compound; space group; system; functional; remark; result; experimental value
orthorhombic lanthanum gallate; #62; Cd on the Ga site, 1 out of 8; PET-OMat-S (machine-learned potential); -; substitutional energy 3.33 eV; -
(110) CoPtCu surface; #99; slab thickness = 5.7 Å; WC; -; magnetic moment 0.70 Bohr magnetons per atom; -
Ba2MgAu6Si; R-3m; (11-20) surface, 10.1 Å film; DFT (r2SCAN); -; "mean nearest-neighbor separation 2.675 angstrom; z_max − z_min of the slab's atomic positions 9.480 angstrom; separation of the closest pair of atoms 2.406 angstrom"; -
TiRhAs; #216; -; DFT (PBEsol); -; average volume per atom 16.5 Å³ per atom; TiRhAs (Pnma): volume 14.88 Å³/atom (diffraction)
LiAlSe2; Pna21; -; DFT (PBEsol); -; computed lowest direct bandgap 3.054 eV; band gap 3.6 eV (powder, optical band gap)
Zr2Ni12Si7; #147; Ga on the Si site (6-fold site), 1 out of 14; r²SCAN-L; doubtful: it includes the strain energy of another functional's geometry; substitutional energy 0.12 eV; -
(010) ZrTiGe2O8 surface; #35; slab thickness = 9.8 Å; DFT (PBEsol); -; γ_surf 0.89 J/m2; -
Y5Co2Si; #69; La on the Y site (5-fold site), 1 out of 20; HSEsol; -; DOS within ~0.4 eV of EF 0.606 states/eV per atom; -
C11b molybdenum digermanide; -; -; DFT (r2SCAN); -; average volume per atom 15.0 Å³ per atom; MoGe2 (Pnma): volume 15.65 Å³/atom (diffraction)
RuRhCo; #156; neutral Ru-on-Co antisite defect, 27 atoms per supercell; hybrid DFT (HSE06); -; "DOS within ~0.4 eV of EF 0.724 states/eV per atom; spin polarization ratio near the Fermi energy -7.62 %; largest local spin magnetic moment μ_spin 2.225 μ_B"; -
Au5Al; -; (10-10) film, about 13 Å thick ({11-20} on the underlying hexagonal axes); DFT (PBEsol); -; DOS within ~0.2 eV of EF 0.336 states/eV per atom; -
Mg6CdZnO8; #12; N on the O site (site 3 of 4), with 12.5% nitrogen; DSH; doubtful; computed widest gap in the density of states around EF 1.528 eV; -
FrPbBi; #44; -; PET-MAD-S 1.6 (machine-learned potential); doubtful: it relaxed to a cell whose proportions differ from the given one's by over 8%; lowest zone-centre optic mode frequency (negative when imaginary) 27.76 cm-1; -
Hf2Zr4Nb2CN7; #8; distant dopant pair; SevenNet-0 (machine-learned potential); -; pair association energy (negative favors association) -0.006 eV; -
Hg3SSeTe; #44; -; DFT (r2SCAN); -; "a-axis lattice constant 4.425 angstrom; length of lattice vector b 4.426 angstrom; unit-cell edge length c 18.59 angstrom; ρ_calc 7.668 g/cm^3; mean nearest-neighbor separation 2.668 angstrom; mean bond length at the Hg site for 4-fold coordination 2.704 angstrom"; -
(11-20) Li2Ba2PSb surface; #187; slab thickness = 4.7 Å; DFT (PBEsol); -; γ_surf 0.55 J/m2; -